Simulation summary

LAK gives sodium silver titanium sulfide (NaAg3TiS4) (No. 215) a ΔEf of -0.9 eV/atom.

MACE-MPA-0 (machine-learned potential) gives ruthenium palladium phosphide (RuPdP) (No. 129) a lowest optical phonon frequency at Γ (imaginary shown as negative) of 60.96 cm^-1.

LDA predicts that intermetallic BaPd2 (No. 191) has a volume per atom of 24 Å3/atom.

TM gives CeOSbTa (No. 129) a ΔEf of -1.7 eV/atom.

PBEsol gives Mg2BiAsP2 (P1) (remark: doubtful: the cell and its end members may not have kept one structure) an alloy formation enthalpy from the C2 parent compounds Mg2AsP3 and Mg2Bi3As of 20.54 meV/atom.

PBEsol predicts that BeSeTe4Zn4 (No. 44) (+0.5% biaxial strain in the (100) plane) (remark: without LO-TO splitting) has an ω_max(Γ) of 465 cm^-1.

r2SCAN predicts that zinc indium bismuth telluride (ZnIn3BiTe4) (No. 1) (remark: without LO-TO splitting) has an ω_max(Γ) of 180 cm^-1.

Experimentally, unstrained ZnTe (F-43m) has a band gap of 2.26 eV. HSE06 predicts that zinc telluride (ZnTe) (No. 181) (+0.75% uniaxial strain along [0001]) has a calculated smallest direct gap of 1.336 eV, a ΔE vs. the undeformed cell of 0.324 meV/atom and a σ (uniaxial, tension positive) of 0.532 GPa.

HSE06 gives Nb3CN2 (P-62m) a density of states within about 0.2 eV of the Fermi energy of 0.367 states/eV per atom.

LAK gives silver mercury tin sulfide (Ag2HgSnS4) (No. 121) (remark: doubtful: it includes the strain energy of another functional's geometry) a ΔEf of -0.3 eV/atom.

SCAN+rVV10 predicts that Mg6SSe5 (No. 12) has a directional harmonic mean hole mass ⟨1/mh*⟩⁻¹ of 0.419 mₑ.

MS1 predicts that STeTl (No. 1) has a directional harmonic mean hole mass ⟨1/mh*⟩⁻¹ of 0.365 mₑ.

MACE-MPA-0 (machine-learned potential) gives Ag2CdGeSe2Te2 (No. 5) a ΔEf of -0.3 eV/atom.

r²SCAN+D3(BJ) gives Se3TaTeW (No. 6) a calculated VBM–CBM gap of 0.0 eV.

HSE06+BSE gives NaN3 (R-3m) a binding energy of the lowest zero-momentum exciton of 4.005 eV and an excitation energy of the lowest-lying bright excitonic state of 4.970 eV.

PET-OMat-S (machine-learned potential) gives AsGaInSb (No. 160) (remark: metallic, and in good metals electrons carry most of the heat; the lattice part leaves out scattering by electrons, so may be too high) an average κL at 300 K of 5.881 W/mK, a lattice thermal conductivity perpendicular to the c axis at 300 K of 5.820 W/mK, a c-axis κ_lat at 300 K of 6.002 W/mK and an isotopically pure lattice thermal conductivity κ_pure at 300 K, averaged over x, y and z of 5.906 W/mK.

PBEsol gives intermetallic TaCuZn2 (No. 123) a volume per atom of 14 Å3/atom.

r2SCAN gives EuIO4Sb2 (No. 123) (remark: without LO-TO splitting) an ω_max(Γ) of 475 cm^-1.

TASK predicts that indium aluminum antimonide (In5AlSb6) (No. 156) has a calculated VBM–CBM gap of 0.7 eV.

r2SCAN predicts that intermetallic V5Cu (No. 10) has a calculated VBM–CBM gap of 0.0 eV.

PBEsol gives gallium aluminum phosphide (Ga2AlP3) (No. 25) a calculated smallest direct gap of 1.490 eV.

r2SCAN gives LiAlSe2 (P-3m1) a mass per unit volume of 4.275 g cm⁻³, an average nearest-neighbor distance of 2.611 angstrom, a length of lattice vector a of 3.686 angstrom, a unit cell dimension c of 6.334 angstrom and an average Se-site bond length (6 nearest neighbors) of 2.655 angstrom.

r2SCAN predicts that barium calcium tin oxide (BaCaSn3O8) (No. 8) has an ε(0) of 10.

HSE06 predicts that intermetallic ScMnRhPt (No. 216) has a ΔEf of -1.1 eV/atom.